With DFT-LDA, we obtain for a neutral vanadium vacancy (site 4 of 4) in GaV8C4 in P-1 (pure-element reservoirs, 26-atom supercell) (remark: doubtful: it includes the strain energy of another functional's geometry) a defect formation energy of 4.33 eV. With DD-RSH-CAM, we obtain for Re substituting for Ti in rutile TiO2 in P42/mnm (1 in 16) (remark: doubtful) a theoretical widest gap near the Fermi level of 2.390 eV. In experiments on undoped TiO2 (rutile, P42/mnm), the band gap is 3.05 eV. Calculations on MgLa4Ag2Zn in C2/m with DFT (PBEsol) yield a volume of 26.9 Å³/atom. Calculations on the (11-20) face of In4ScY2La in R-3m (film thickness 13.1 Å) with r2SCAN+SOC (remark: doubtful: it includes the strain energy of another functional's geometry) yield a surface energy of 0.89 J/m2.